Computed values

formula  space group  functional  result  measured
Ca6 N5 Ni1  No. 193  DFT-r2SCAN  largest spin moment within a sphere 0.43 μB  -
Al1 S7 V1 Y3  No. 173  DFT-r2SCAN  largest spin moment within a sphere 2.18 μB; mean spin splitting in the top 1 eV of filled states 0.006 eV; mean spin splitting in the bottom 1 eV of empty states 0.025 eV; best other order less best altermagnet 0.0 meV per magnetic atom  -
Ba1 Co1 O2  No. 152  r2SCAN+U  largest spin moment within a sphere 2.38 μB  -
Ac1 Fe2 O8 Pa1  No. 119  r2SCAN+U  largest spin moment within a sphere 3.79 μB  -
cobalt metavanadate  No. 14  r2SCAN+U  largest spin moment within a sphere 2.56 μB; best other order less best altermagnet -3.6 meV per magnetic atom  CoV2O6 (C2/m): ordered moment 4.77 μB (for Co, 4 K, neutron powder diffraction)
Mg4MnB10  P6/mmm  DFT-r2SCAN  largest spin moment within a sphere 3.12 μB  -
Be3Mn4Ge3O12S  P-43n  r2SCAN+U  largest spin moment within a sphere 4.09 μB; mean spin splitting in the top 1 eV of filled states 0.001 eV; mean spin splitting in the bottom 1 eV of empty states 0.00 eV  -
Y6TcI10  P-1  r2SCAN+rVV10  largest spin moment within a sphere 0.24 μB  -
Pu2SeCl2  R-3m  r2SCAN+rVV10  largest spin moment within a sphere 5.06 μB  -
Mn3GaC  Pm-3m  DFT-r2SCAN  largest spin moment within a sphere 3.07 μB  ordered moment 1.54 μB (powder, for Mn, 150 K, neutron diffraction)
Mn3Pd4Cu  Fmmm  DFT-r2SCAN  largest spin moment within a sphere 4.16 μB  -
La2Ru3Zn  R-3m  DFT-r2SCAN  largest spin moment within a sphere 0.78 μB  -
Cs2 Cu3 F12 Ti1  No. 14  r2SCAN+U  largest spin moment within a sphere 0.80 μB; mean spin splitting in the top 1 eV of filled states 0.011 eV; mean spin splitting in the bottom 1 eV of empty states 0.002 eV  -
B2 Ga1 Ir5 Mn2  No. 127  DFT-r2SCAN  largest spin moment within a sphere 4.04 μB; best other order less best altermagnet -63 meV per magnetic atom  -
Au3 Fe1  No. 123  DFT-r2SCAN  largest spin moment within a sphere 3.28 μB  Au3 Fe1 (alloy, Fm-3m): ordered moment 3 μB (for Fe, SQUID magnetometry)
Ca3 Gd4 O9  No. 146  DFT-r2SCAN  largest spin moment within a sphere 6.83 μB  -